Calculated properties

Task: estimate the r2SCAN result for lithium palladium fluoride (Li₂PdF₄) (No. 12).
Answer: cell volume per atom 12.5 A^3/atom

Experiment gives PdAs2 (Pa-3) a volume of 17.87 Å³/atom (diffraction).
Q: What does r2SCAN give for palladium arsenide (PdAs₂) (No. 15)?
A: The cell volume per atom is 19.9 A^3/atom.